Simulation summary

Crystal	Space group	System	experiment	Theory	V/N [Å³/atom]
gallium sesquioxide (Ga2O3)	#160	-	Ga2O3 (C2/m): volume 10.44 Å³/atom (273 K, diffraction)	MACE-MPA-0 (machine-learned potential)	10.6
SrSnPb2	#123	at 1 GPa	-	PBE+D3(BJ)	29.8
InNiHfF7	#63	-	-	PBE+U	14.8
ScB2N3	#42	-	-	rev-vdW-DF2	9.9